Computed values

Calculations on Sn6Co4Eu (I-42m, no. 121) with PBE+U yield a largest spin moment on one atom of 6.720 μB.
In the lab, CuCl2 (C2/m) shows an ordered moment of 0.5 μB (monoclinic layered, for Cu, 2 K, neutron powder diffraction). Calculations on tolbachite (CuCl2) (C2/m, no. 12) with PBE+D3(BJ) yield a largest spin moment on one atom of 0.490 μB and an energy relative to the R-3m structure of -47.77 meV/atom.
Calculations on Ru2PbBaO6 (Imm2, no. 44) with HSE yield a largest spin moment on one atom of 1.084 μB.
With GGA-PBE, we obtain for antifluorite ReK2Br6 ((001) in-plane biaxial strain of +1.2%) (remark: not the ground state) a largest spin moment on one atom of 2.352 μB, an energy relative to the unstrained cell of 0.369 meV/atom and a mean in-plane stress, positive in tension of 0.172 GPa.
Calculations on NiVP2O8 (P21/m) with PBE+U yield a largest spin moment on one atom of 1.820 μB.
Calculations on LiNi5O5F (P4/mmm) with r²SCAN yield a largest spin moment on one atom of 1.600 μB.
In experiments on NiCO3 (R-3c), the ordered moment is 1.9 μB (for Ni, at 4.5 K, by neutron diffraction, on a powder). With WC, we obtain for NiCO3 (R-3c, no. 167) (magnetic ordering: ferromagnetic) a largest spin moment on one atom of 1.595 μB.
When Sn6Mn6Gd (P6/mmm) is measured, the ordered moment is 6.5 μB (for Gd, quoted experimental value). With PBE+U, we obtain for Sn6Mn6Gd (P6/mmm, no. 191) a largest spin moment on one atom of 7.090 μB.
With PBE+U, we obtain for Ni6Ca4SO16 (Fmm2, no. 42) a largest spin moment on one atom of 2.080 μB.
Calculations on BiCo5O12 (C2/m, no. 12) with DFT-LDA yield a largest spin moment on one atom of 0.516 μB.
Calculations on Ni2CrTiB2 (P-62m, no. 189) with GGA-PBE yield a largest spin moment on one atom of 0.900 μB.
Calculations on FeY3As3 (Cmce, no. 64) with GGA-PBE yield a largest spin moment on one atom of 1.960 μB.
With HSE, we obtain for VTiO4 (I-4m2, no. 119) a largest spin moment on one atom of 0.890 μB.
With HSE, we obtain for SnAuGd (F-43m, no. 216) a largest spin moment on one atom of 6.902 μB.
With PBE+U, we obtain for GdAuAl (Pnma) a largest spin moment on one atom of 6.950 μB.
Calculations on AlTiI6 (R3, no. 146) with LDA+U yield a largest spin moment on one atom of 0.763 μB.
When unstrained NiCl2 (CdCl2 type, R-3m) is measured, the ordered moment is 2.11 μB (for Ni). With r2SCAN+rVV10, we obtain for CdCl2-type NiCl2 (+2% (0001) biaxial strain, out-of-plane dimension fixed) a largest spin moment on one atom of 1.574 μB, an energy relative to the unstrained cell of 5.552 meV/atom and a mean in-plane stress, positive in tension of 2.558 GPa.
With r²SCAN, we obtain for OsNbLi2O6 (R3, no. 146) ((0001) in-plane biaxial strain of -0.8%) a largest spin moment on one atom of 2.080 μB.
With HSE, we obtain for V2Te3 (R-3, no. 148) ((0001) in-plane biaxial strain of +2%) a largest spin moment on one atom of 2.467 μB.
With r²SCAN, we obtain for VTi2O5 (Cmcm, no. 63) a largest spin moment on one atom of 2.220 μB.
With SCAN, we obtain for Al3CrO6 (R3, no. 146) (P = 3 GPa) a largest spin moment on one atom of 2.831 μB.
With HSE, we obtain for CdMn2ZnTe4 (Pm) a largest spin moment on one atom of 4.509 μB.
Calculations on RbNaNiF4 (I4mm) (on the lattice of KNaNiF4) with GGA-PBEsol yield a largest spin moment on one atom of 1.697 μB.
With LAK, we obtain for sarcopside-type Ni3P2O8 (+2% strain applied along the [010] axis) a largest spin moment on one atom of 1.741 μB.
Calculations on CuInV2O6 (P4/mmm) with GGA-PBEsol (remark: doubtful) yield a largest spin moment on one atom of 0.231 μB.
With DFT-LDA, we obtain for a two-dimensional (2D) nanosheet of Bi2MnS4 a largest spin moment on one atom of 4.619 μB.
Calculations on a two-dimensional (2D) nanosheet of CrAgP2Se6 (uniaxially strained in-plane by +1.2%, normal to a shortest lattice vector) with GGA-PBEsol yield a largest spin moment on one atom of 2.681 μB, an energy relative to the unstrained cell of 0.662 meV/atom and a uniaxial stress, positive in tension of 0.571 N/m.
With r²SCAN, we obtain for NiNa2Si2O6 (Fdd2, no. 43) a largest spin moment on one atom of 1.690 μB.
Calculations on Mn2AgLiO4 (P2/m, no. 10) (antiferromagnetic order between adjacent (001) planes) with GGA-PBE yield a largest spin moment on one atom of 3.499 μB and an energy relative to the ferromagnetic start of -69.57 meV per Mn atom.
With r²SCAN, we obtain for PtCoBa3O6 (C2/c, no. 15) a largest spin moment on one atom of 2.650 μB.
Calculations on VMoSe4 (P-6m2, no. 187) with GGA-PBE yield a largest spin moment on one atom of 1.209 μB.
Calculations on Eu2Pd2Sn (P4/mbm) with PBE+U yield a largest spin moment on one atom of 6.730 μB.